| Formula | Symmetry | Case | Theory | Remark | Result | experiment |
|---|---|---|---|---|---|---|
| Hg6Si2O7 | C2/m | Pb substituting for Hg (site 2 of 2), 1 in 12 | DFT (PBEsol) | - | lattice constant c 5.947 Å | - |
| monoclinic Li₂SO₄ | - | - | DFT (r2SCAN) | doubtful | lattice constant c 8.212 Å | c = 8.239 Å (diffraction, on the paper's own axes) |
| Se | P3₁21, no. 152 | P on a lattice site, biaxial ε∥ = -0.8% on (0001), doping level 1/27 | DFT (PBE) | - | lattice constant c 5.220 Å; mean distance from the doped site to its 2 nearest neighbours 2.328 Å; change in volume per atom -1.184 % | - |
| tetragonal BaO₂ | - | - | DFT (PBEsol) | doubtful | lattice constant c 6.802 Å | a = 3.816, c = 6.851 Å (C11, tetragonal) |
| magnesium zinc oxide MgZnO₂ | R-3m, no. 166 | Al substituting for Zn, 1/8 substitution | DFT (r2SCAN) | doubtful: two programs disagree under PBEsol | lattice constant c 29.42 Å | - |
| LaCeBr6 | P-6 | S substituting for Br (next to 8 Br, 1 Ce and 2 La), 16.7% S | DFT (PBE) | - | lattice constant c 4.464 Å; mean distance from the doped site to its 11 nearest neighbours 3.368 Å; change in volume per atom -5.547 % | - |
| BaSrZr2O6 | Amm2 | - | DFT (PBE) | doubtful | lattice constant c 8.406 Å | - |
| H1 Li1 O1 | P4/nmm, no. 129 | Mg substituting for Li, 1/16 substitution | rev-vdW-DF2 | doubtful | lattice constant c 4.500 Å; change in volume per atom 9.604 % | - |
| tetragonal PbTiO₃ | P4mm, no. 99 | N substituting for O (next to 2 Ti), 1/18 substitution | DFT (PBEsol) | doubtful | lattice constant c 4.209 Å | - |